Computed values

Q: What does PBEsol+U give for CrTiSbO6 [P2/c, monoclinic]?
A: The clamped-ion dielectric permittivity ε(∞) is 6.68, the min ω_opt(Γ) is 106 cm^-1, the highest Γ-point phonon frequency including LO–TO splitting is 755 cm^-1, the static birefringence is 1.87 and the lowest polar phonon frequency is 153 cm^-1.

Task: estimate the PBEsol result for ThSi2-type YSi2 [I41/amd].
Answer: bulk modulus 95 GPa

Q: What does r2SCAN give for ThOs2P2 [Pnma] (temperature: 300)?
A: The lattice contribution to the c-axis thermal conductivity at 300 K from Boltzmann transport theory at the r2SCAN level is 8.53 W/m·K.

Q: What does r2SCAN give for Os11IrSi12 [P3] (remark: the magnetic order is undecided)?
A: The largest site-resolved magnetic moment is 0.17 μB, the magnetisation μ0M is 0.03 T, the absolute spin polarisation at the Fermi level is 77 % and the energy gain of the FM state over the most stable alternative spin configuration is 1 meV per magnetic atom.

Task: estimate the r2SCAN+rVV10 result for CaHfF6 [Fm-3m].
Answer: net spin moment 0.00 μB/atom

Q: What does r2SCAN+U give for BaNiO2 [Cmcm, orthorhombic] (temperature: 300)?
A: The r2SCAN+U Boltzmann-transport lattice thermal conductivity κl along the highest-κ direction at 300 K is 11.96 W/m·K, the κl,avg (300 K, isotopically pure, BTE, r²SCAN+U) is 6.14 W/m·K, the relative weight of four-phonon processes in the scattering of heat-conducting phonons at 300 K (r2SCAN+U Boltzmann transport) is 13.7 %, the thermal-conductivity-weighted median phonon mean free path Λ50 at 300 K (Boltzmann transport, r2SCAN with Hubbard U) is 9.7 nm, the BTE-calculated LTC along the a axis at 300 K using r2SCAN+U is 2.85 W/m·K and the κ_lat,b (300 K, BTE, r²SCAN+U) is 2.88 W/m·K.

Q: What does r2SCAN+rVV10 give for V2O5 [Pnma, orthorhombic]?
A: The r2SCAN-BTE κl ∥ a at 300 K is 2.80 W/m·K, the lattice contribution to the thermal conductivity along b at 300 K (Boltzmann transport, r2SCAN meta-GGA) is 7.43 W/m·K, the lattice contribution to the c-axis thermal conductivity at 300 K from Boltzmann transport theory at the r2SCAN level is 1.62 W/m·K, the cutoff MFP giving half of the total lattice thermal conductivity at 300 K by the BTE with the r2SCAN meta-GGA is 9.1 nm, the directionally averaged lattice thermal conductivity κl at 300 K for a monoisotopic composition (Peierls–Boltzmann equation, r2SCAN) is 3.96 W/m·K and the four-phonon contribution to the total scattering rate of heat-carrying phonons at 300 K (BTE, r2SCAN) is 18.4 %.
When V2O5 (Pmmn) is measured, the thermal conductivity is 4.4 W/(m K) (298 K).

Q: What does LDA give for MgPdS2 [C2/m, monoclinic]?
A: The heat of formation is -0.87 eV per atom.

Task: estimate the HSE06+D3 result for RaSnSeS2 [Cmcm, orthorhombic].
Answer: mean atomic volume 26.4 Å3/atom

Q: What does r2SCAN give for BaLaScZrO6 [Pc, monoclinic]?
A: The E_compound − E_competing phases is 27 meV per atom and the cohesive energy per atom is 6.96 eV per atom.

Task: estimate the the Bethe-Salpeter equation (on r2SCAN's bands) result for ScAlRhTa3O6F12 [P3, trigonal].
Answer: BSE binding energy of the lowest singlet exciton 4.210 eV, E(S1) − E(T1) 601.2 meV and energy of the first non-dark singlet exciton relative to the lowest singlet 3305 meV

Q: What does r2SCAN give for ZnGeN2 [Pmc21]?
A: The mean atomic volume is 11.3 Å3/atom.
Experimentally, ZnGeN2 (Pna21) has a volume of 11.40 Å³/atom (diffraction).

Task: estimate the r2SCAN, for the best-conducting or the mean polarisation result for Ca6Ti3Ta5N14 [P2/m, monoclinic] (wavelength: 555, thickness: 200).
Answer: lowest plasmon energy (best-conducting or mean polarization) 1.94 eV

Task: estimate the r2SCAN+rVV10 result for a Sc3In3Te4I4(10-17) slab [R3m, rhombohedral].
Answer: surface formation energy 0.26 J/m²

Q: What does r2SCAN give for AuIrS2 [R-3m, rhombohedral]?
A: The heat of formation is -0.44 eV per atom.

Task: estimate the HSE06 result for PtSiS [Pca2_1, orthorhombic].
Answer: computed lowest direct bandgap 2.35 eV

Q: What does r2SCAN+rVV10 give for SbAsO4 [C2/c, monoclinic]?
A: The density is 5.88 g/cm³, the E_compound − E_competing phases is 102 meV per atom and the cohesive energy per atom is 4.21 eV per atom.

Task: estimate the HSE06 result for rock-salt GeTe.
Answer: heat of formation -0.03 eV per atom
Measurements on GeTe (R3m) find a formation enthalpy of -32.64 kJ/mol (298 K).

Q: What does Boltzmann equation in PET-MAD, on a structure that the potential relaxed and DFT didn't give for BaCu6O4 [P2_1/c, monoclinic] (temperature: 300)?
A: The ratio of coherences' conductivity κC to total lattice thermal conductivity at 300 K (Boltzmann equation, machine-learned force field) is 39.42 %, the fractional four-phonon scattering rate Γ4/Γ_tot of heat-carrying phonons at 300 K from the Boltzmann transport equation (BTE) using an ML interatomic potential is 12.4 %, the Λ at κ_cum/κL = 0.5 (MLP-based phonon BTE, 300 K) is 8.8 nm, the MLIP lattice thermal conductivity in the a direction at 300 K from the phonon BTE is 0.75 W/m·K, the κ_lat along the b axis at 300 K from the phonon Boltzmann equation with a machine-learned potential is 0.92 W/m·K and the lattice contribution to the c-axis thermal conductivity at 300 K from Boltzmann transport theory with a machine learning potential (MLP) is 0.80 W/m·K.

Task: estimate the r2SCAN+U result for MnFe2O5 [C2/c, monoclinic].
Answer: density 5.24 g/cm³ and E_compound − E_competing phases 67 meV per atom

Q: What does r2SCAN give for C1b MnCoSb?
A: The density is 7.84 g/cm³, the cohesive energy per atom is 3.64 eV per atom and the density of states at the Fermi level is 0.676 per eV per atom.

Task: estimate the HSE06 result for K3InSb2 [Ibam, orthorhombic].
Answer: computed Eg 1.45 eV

Q: What does r2SCAN give for InS [Pnnm, orthorhombic]?
A: The computed Eg is 1.79 eV.
As measured, it has a band gap of 1.9 eV (orthorhombic).

Q: What does r2SCANh give for LiGaSi2As4 [I-4, tetragonal] (remark: without LO-TO splitting)?
A: The highest optical phonon frequency at Γ is 460 cm^-1.

Q: What does r2SCAN give for Bi3MgZn2O8 [P-1, triclinic]?
A: The density is 7.42 g/cm³, the E_compound − E_competing phases is 78 meV per atom, the cohesive energy per atom is 3.96 eV per atom and the density of states at the Fermi level is 0.20 per eV per atom.

Q: What does HSE06 give for HgGeS [Cmc2_1, orthorhombic]?
A: The computed lowest direct bandgap is 0.84 eV.

Q: What does derived from AMSET without the carriers' screening of phonons (r2SCAN's bands fitted to HSE06's, with spin-orbit coupling), and from the phonons' Boltzmann equation (r2SCAN) give for Al5C3N [P63/mmc]?
A: The dimensionless figure of merit at 900 K, optimised over electron concentration, with the phonon thermal conductivity scaled from 300 K is 0.19.

Q: What does r2SCAN+rVV10 give for TiMo2Sb3Te4 [Fmm2]?
A: The density is 8.17 g/cm³ and the cohesive energy per atom is 3.85 eV per atom.

Task: estimate the r2SCAN+U result for Cs3MoO4 [Pnma, orthorhombic].
Answer: density 4.71 g/cm³ and E_compound − E_competing phases 37 meV per atom

Q: What does r2SCAN give for Ga8As7N [F-43m]?
A: The mean atomic volume is 21.1 Å3/atom.

Task: estimate the phonons alone in PBEsol, with the spins held in order, at 300 K result for FeNi5 [Cmmm, orthorhombic].
Answer: resistivity due to electron-phonon scattering at 300 K 2.00 μΩ-cm and electronic mean free path ℓ (300 K, phonon scattering only) 69.7 nm

Q: What does r2SCAN+rVV10 give for Tl2Pb2ZrTe5 [P4_1, tetragonal]?
A: The mean atomic volume is 33.4 Å3/atom.